First-principles data

[DFT (PBEsol)] LaPtGaN [P4/nmm]: atomic volume = 17.3 Å^3/atom
[HISS] MgZr2Au3 [P4/mmm], with the lattice vectors of MgTi2Au3: computed bandgap = 0.00 eV
[r2SCAN meta-GGA] InGa3P4 [R3m]: density = 4.306 g/cm3, mean NN distance = 2.378 angstrom, cell length a = 3.932 angstrom, cell length c = 38.70 angstrom, mean bond length between the P site and its 4 nearest neighbours = 2.413 angstrom
[r2SCAN meta-GGA] Cd4Hg2Se2TeS3 [C2]: atomic volume = 28.2 Å^3/atom
[optB88-vdW] HfNbTa2Ge2 [Cmcm], at 10 GPa: density of electronic states g(E) within roughly 0.4 eV on either side of the Fermi level = 0.468 states/eV per atom
[SevenNet-l3i5 (machine-learned potential)] Y2InP [R-3m]: elastic modulus C44 = 50.99 GPa, ν_H = 0.291, v_L (polycrystal) = 4.601 km/s, S-wave velocity of the polycrystalline material = 2.496 km/s, Debye temperature Θ_D from the average sound velocity = 279.7 K
[DFT-LDA] Cu2O [Pn-3m], at 8 GPa: atomic volume = 11.5 Å^3/atom; vs lab value: Cu2O (Pn-3m) at ambient pressure: volume 12.96 Å³/atom (diffraction)
[DFT-LDA] Ru2Ni [I4/mmm] (remark: doubtful: it includes the strain energy of another functional's geometry): formation energy per atom = 0.15 eV/atom
[r2SCAN meta-GGA] FeSi-type RuSi [P213], +3% uniaxial strain along [001], other dimensions held (remark: without LO-TO splitting): highest phonon wavenumber at q = 0 (without LO–TO splitting) = 433 cm^-1
[DFT (PBEsol)] V6WMo [Amm2]: bulk resistivity at room temperature = 19.6 uOhm cm
[r2SCAN meta-GGA] BeCd3Te4 [P-43m]: static ε_r = 10.4
[r2SCAN meta-GGA] CsAcSSe [R3m]: formation energy per atom = -2.13 eV/atom